First-principles data

When CuFeO2 (R-3m) is measured, the bulk modulus is 156 GPa (delafossite, powder, 3rd-order Birch-Murnaghan fit, high-pressure XRD). Calculations on delafossite CuFeO2 (R-3m) with r2SCAN+U yield a bulk modulus of 161 GPa.
With DFT-r2SCAN, we obtain for the (100) surface of RhSbSe (P213) a valence band maximum below the vacuum level of 5.01 eV.
When LaNi2Al3 (Cmcm) is measured, the volume is 17.06 Å³/atom (diffraction). With DFT-r2SCAN, we obtain for LaNi2Al3 intermetallic (Cmcm) a volume of 16.8 Å³ per atom.
Calculations on a (010) slab of Cs3GeTe3 (C2/c) with r2SCAN+rVV10 yield a valence band maximum below the vacuum level of 3.39 eV.
With r2SCAN, against HSE06's band edges, we obtain for interstitial Ni in Lu2Hf2O7 (C2/m) a donor ionization energy of 2.15 eV, an acceptor level above the VBM of 5.04 eV and a distance of the deepest charge transition level from the closer band edge of 2.74 eV.
With DFT-r2SCAN, we obtain for a (103) slab of defect chalcopyrite cadmium indium telluride an E_surf of 0.39 J m⁻².
With HSE06+D3, we obtain for bismuth gallium oxide (BiGaO3) (Pcca) a volume of 13.5 Å³ per atom.
Calculations on a (01-12) slab of Li4Pd3Ga intermetallic (R-3m) with DFT-r2SCAN yield a work function Φ of 2.98 eV.
Calculations on a (0001) slab of niobium ditelluride (NbTe2) (P63/mmc) with r2SCAN+rVV10 yield an E_surf of 0.19 J m⁻².
With DFT-PBEsol, we obtain for NaCl-type scandium monosulfide an area-weighted mean surface energy from the Wulff construction of 0.60 J m⁻², a fractional area of the dominant set of symmetry-equivalent faces on the Wulff polyhedron of 100 %, an equilibrium crystal shape (ECS) flatness of 1, an elongation of the Wulff shape of 1 and an E_form (5 nm NP) of -1.914 eV per atom.
With DFT-r2SCAN, we obtain for a (110) slab of stannite-type Cu2HgSnSe4 an E_surf of 0.39 J m⁻².
Calculations on Er2NiCu intermetallic (Amm2) with DFT-r2SCAN yield a crystal density of 9.62 g/cm^3, an energy relative to competing phases of 2 meV atom⁻¹ and a total DOS at the Fermi energy of 0.54 per eV per atom.
With DFT-r2SCAN, we obtain for copper mercury fluoride (CuHgF5) (C2/m) a crystal density of 6.36 g/cm^3, an energy relative to competing phases of 13 meV atom⁻¹ and a cohesive energy per atom of 2.88 eV per atom.
Calculations on lead platinum oxide (Pb2PtO6) (P42/mnm) with DFT-HSE06 yield a calculated band gap of 0.85 eV.
With band alignment in G0W0 (on r2SCAN's bands), we obtain for a (010) slab of MgAl2GeN4 (Pmn21) (remark: about 0.4 eV less on a face of like energy) a G₀W₀ ionization energy (IE) of the lowest-energy facet of 7.12 eV and an E_vac − E_CBM (G0W0, most stable face) of 1.60 eV.
Calculations on BaGeTeO6 (P-6c2) with DFT-HSE06 yield a calculated min. direct gap of 5.32 eV.
Calculations on ordered Hf0.25Zr0.75 (P63/mmc) with RPBE (remark: −3.01 eV and −2.86 eV on other faces) yield a ΔE_CO* (RPBE) of -3.203 eV.
Calculations on scheelite-type CaZnF4 with DFT-r2SCAN yield a crystal density of 3.97 g/cm^3, an energy relative to competing phases of 13 meV atom⁻¹ and a cohesive energy per atom of 4.58 eV per atom.
With the study of a defect (r2SCAN, against HSE06's band edges, with one trapped carrier's self-interaction removed), we obtain for Na_Mg in ordered Mg0.75Cd0.25S (P-43m) a ΔEf of the defect at midgap under optimal growth conditions for its formation of 0.59 eV.
Calculations on Hg3TeS2 (Cc) with DFT-HSE06 yield a formation enthalpy of -0.24 eV per atom.
With DFT-r2SCAN, we obtain for SrZn3Ga intermetallic (I-4m2) a volume of 20.1 Å³ per atom.
With DFT-r2SCAN, we obtain for CsUO3F (P21/m) a formation enthalpy of -3.17 eV per atom.
With r2SCAN+rVV10, we obtain for Cs4Au intermetallic (Cmmm) (remark: the magnetic order is undecided) a net spin moment of 0.13 μ_B/atom.
Calculations on palladium zinc silicide (Pd2ZnSi) (Cmcm) with DFT-r2SCAN yield a net spin moment of 0.00 μ_B/atom.
Calculations on Ag4Hg3Sn2Se9 (P1) with DFT-r2SCAN yield a formation enthalpy of -0.27 eV per atom.
Calculations on Sc2TiO5 (Cmcm) with r2SCAN+U yield a formation enthalpy of -3.70 eV per atom.
Calculations on rhodium germanide (Rh5Ge3) (Pbam) with DFT-r2SCAN yield an average formation energy E_f for a vacancy set of 0.80 eV.
Calculations on Ag2MgGeO4 (Pc) with G0W0 with spin-orbit coupling yield a calculated band gap of 2.47 eV.
With DFT-r2SCAN, we obtain for Zr2Fe3Ir intermetallic (R-3m) a site magnetic moment (max.) of 2.73 μB, a μ_0M_s of 0.83 T, an abs(P(EF)) of 16 % and an energetic preference for ferromagnetism over the lowest-lying alternative ordering of 33 meV per magnetic atom.
With DFT-r2SCAN, we obtain for scandium gallium oxide (ScGaO3) (Pnma) a volume of 10.0 Å³ per atom.
With DFT-HSE06, we obtain for barium yttrium oxide (Ba3Y2O6) (I4/mmm) (remark: or more) a HSE06 conduction-band effective mass in the heavy-mass direction of 50 m_0.
Calculations on the (11-2) surface of Ni4B3 (C2/c) (no spin) with RPBE yield a work function Φ of 4.78 eV.